Computed values

With MACE-MPA-0 (machine-learned potential), we obtain for CsSbP$_2$O$_8$ (space group No. 147) (+0.8% [0001] uniaxial strain) a volume of 16 Å³ per atom. Experimentally, unstrained CsSbP2O8 (P-3) has a volume of 15.50 Å³/atom (293 K, diffraction).

With MACE-MPA-0+D3(BJ) (machine-learned potential), we obtain for GaAlS$_3$ (space group No. 12) a shear modulus (Hill average) of 39.76 GPa and a Young's modulus (Hill average) of 103.1 GPa.